Calculated properties

In the lab, Ga0.2In0.8N (alloy, P63mc) shows a band gap of 0.98 eV (film, 10 K, photoluminescence). We ran HSE06 on a (100) slab of orthorhombic In4GaN5 in Imm2 (6.9 Å film) and found that its calculated band gap is 1.49 eV.

When orthorhombic CoCuC8N12 in Cmmm is calculated with HSE06 (remark: not the ground state; doubtful: the run may have ended in a false, metastable or unconverged electronic or spin state), the calculated band gap is 0.00 eV.